DFT results

| compound | symmetry | case | method | volume per atom [Å³ per atom] | experiment |
|---|---|---|---|---|---|
| orthorhombic WGeSi | #38 | uniaxial strain ∥ [010]: -1% | SevenNet-l3i5 (machine-learned potential) | 14.4 | - |
| B3 aluminium arsenide | - | uniaxial strain ∥ [001]: +1.2% | PBE+D3(BJ) | 23.0 | unstrained AlAs (F-43m): volume = 22.67 Å³/atom (diffraction) |
| cubic Mg4TiSiO8 | #216 | - | r²SCAN | 10.0 | - |
| orthorhombic TiNiSi | #62 | (001) plane strained biaxially by -2% | CHGNet 0.3.0 (machine-learned potential) | 13.1 | unstrained TiNiSi (Pnma): volume = 13.19 Å³/atom (diffraction) |